Q: What does r2SCAN meta-GGA give for PbZn4S3Se2 [R3m]?
A: The average volume per atom is 23.4 Å^3/atom.

Task: estimate the PET-OMAD-S (machine-learned potential) result for Cu2ZnGeSe4 (copper zinc germanium selenide) [Pmn2_1].
Answer: average volume per atom 21.4 Å^3/atom
Experiment gives Cu2ZnGeSe4 (I-42m) a volume of 21.73 Å³/atom (diffraction).

Task: estimate the r2SCAN meta-GGA result for BaPbTi2O6 [Amm2].
Answer: average volume per atom 12.9 Å^3/atom

Q: What does revTPSS give for Ta2Pt [I4/mmm]?
A: The average volume per atom is 16.6 Å^3/atom.

Task: estimate the Tersoff (force field) result for GeSi7 [Cm] (under biaxial strain of +1.6% in the (010) plane).
Answer: average volume per atom 20.8 Å^3/atom

Q: What does PET-OMat-S (machine-learned potential) give for Nb5MnRh4 [P4/mmm]?
A: The average volume per atom is 15.8 Å^3/atom.

Task: estimate the DFT (PBEsol) result for Cs2MgGeS4 [I-42m].
Answer: average volume per atom 27.8 Å^3/atom

Q: What does SevenNet-l3i5 (machine-learned potential) give for Co7Al [Fm-3m]?
A: The average volume per atom is 11.0 Å^3/atom.

Q: What does r²SCAN+D3(BJ) give for AgSbS16F6 [C2/c] (P = 1.5 GPa)?
A: The average volume per atom is 19.7 Å^3/atom.
Measurements on AgSbS16F6 (C2/c) at ambient pressure find a volume of 21.92 Å³/atom (diffraction).

Task: estimate the PET-OMat-S (machine-learned potential) result for K3NaAg2SbBi [Imm2].
Answer: average volume per atom 34.3 Å^3/atom

Task: estimate the DFT (PBEsol) result for TaCo2In [P4/mmm].
Answer: average volume per atom 14.3 Å^3/atom

Q: What does DFT (PBEsol) give for Hf2CN4 [P-3m1] (+1% biaxial strain in the (0001) plane)?
A: The average volume per atom is 12.2 Å^3/atom.

Task: estimate the GFN1-xTB (tight binding) result for SnSi2 [Pmna] ([010] axis strained uniaxially by +1%).
Answer: average volume per atom 25.0 Å^3/atom

Q: What does r2SCAN meta-GGA give for URuGa5 [P4/mmm] (remark: not the ground state; doubtful)?
A: The average volume per atom is 18.1 Å^3/atom.

Q: What does rVV10 give for SiH2ClI [Pna2_1]?
A: The average volume per atom is 23.0 Å^3/atom.

Task: estimate the DFT (PBEsol) result for CdZnSSe [R3m].
Answer: average volume per atom 23.5 Å^3/atom